crystal & space group & case & expt. & method & computed band gap [eV] \\
\hline
(11-20) MgZn4S3Te2 surface & R3m, #160 & film 4.0 angstroms in thickness & - & r2SCAN meta-GGA & 3.37 \\
Ga5P4As & I-4m2 & (100) surface, 7.8 Å film & bulk Ga5P4As (alloy, F-43m): band gap = 2.2 eV (300 K) & DFT (PBEsol) & 1.01 \\
(100) Ca3Ga2Ge2 surface & Immm, #71 & film 10.1 angstroms in thickness & - & r2SCAN meta-GGA & 0.00 \\
(110) Sc4ZrZn surface & P4/mmm, #123 & film 9.1 angstroms in thickness & - & HISS & 0.00 \\
(010) ordered Zr0.4Ti0.6C surface & Immm, #71 & film 8.9 angstroms in thickness & - & r2SCAN meta-GGA & 0.00 \\
rutile tin dioxide & - & - & band gap = 3.8 eV (rutile, powder, UV-vis-NIR diffuse reflectance) & DFT (PBEsol) & 0.92 \\
Al2NP & Pmc21 & (110) surface, 12.0 Å film & - & HSE06 hybrid DFT & 2.38 \\
(110) potassium hexafluorozirconate surface & C2/c, #15 & film 11.3 angstroms in thickness & - & HISS & 9.02 \\